[an estimate of Ce³⁺'s light (PBEsol ΔSCF and a learned potential's force constants, scaled to measurement)] calcium magnesium orthosilicate olivine: predicted energy of the 5d–4f luminescence of Ce³⁺ = 3.18 eV
[an estimate of Ce³⁺'s light (PBEsol ΔSCF and a learned potential's force constants, scaled to measurement)] Cs2CaAt2I2 in I4/mmm: predicted energy of the 5d–4f luminescence of Ce³⁺ = 3.04 eV
[an estimate of Ce³⁺'s light (PBEsol ΔSCF and a learned potential's force constants, scaled to measurement)] LaMgAlSiN4 in I-4, #82: predicted energy of the 5d–4f luminescence of Ce³⁺ = 2.40 eV
[an estimate of Ce³⁺'s light (PBEsol ΔSCF and a learned potential's force constants, scaled to measurement)] Ba2LuSi2O2S4F3 in P4/mmm, #123: predicted energy of the 5d–4f luminescence of Ce³⁺ = 2.48 eV
[an estimate of Ce³⁺'s light (PBEsol ΔSCF and a learned potential's force constants, scaled to measurement)] SrLaAlGeN4 in I-4, #82: predicted energy of the 5d–4f luminescence of Ce³⁺ = 2.66 eV
[an estimate of Ce³⁺'s light (PBEsol ΔSCF and a learned potential's force constants, scaled to measurement)] NaCaPO4 (sodium calcium phosphate) in Pnma, #62: predicted energy of the 5d–4f luminescence of Ce³⁺ = 3.39 eV
[an estimate of Ce³⁺'s light (r2SCAN+U ΔSCF and a learned potential's force constants, scaled to measurement)] NaAcN2H2 in Cm, #8: predicted energy of the 5d–4f luminescence of Ce³⁺ = 2.06 eV
[an estimate of Ce³⁺'s light (r2SCAN+U ΔSCF and a learned potential's force constants, scaled to measurement)] Na2Ba5Mg3H18 in R-3: predicted energy of the 5d–4f luminescence of Ce³⁺ = 2.01 eV
[an estimate of Ce³⁺'s light (PBEsol ΔSCF and a learned potential's force constants, scaled to measurement)] CsBaI3 in Pnma, #62: predicted energy of the 5d–4f luminescence of Ce³⁺ = 3.29 eV
[an estimate of Ce³⁺'s light (r2SCAN+U ΔSCF and a learned potential's force constants, scaled to measurement)] LiSr2Mg2AlN4 in P2_1/m, #11: predicted energy of the 5d–4f luminescence of Ce³⁺ = 1.67 eV
[an estimate of Ce³⁺'s light (PBEsol ΔSCF and a learned potential's force constants, scaled to measurement)] NaLiCaI4 in P2/m, #10: predicted energy of the 5d–4f luminescence of Ce³⁺ = 3.12 eV
[an estimate of Ce³⁺'s light (r2SCAN+U ΔSCF and a learned potential's force constants, scaled to measurement)] LaLu(BO3)2 in P-1, #2: predicted energy of the 5d–4f luminescence of Ce³⁺ = 3.50 eV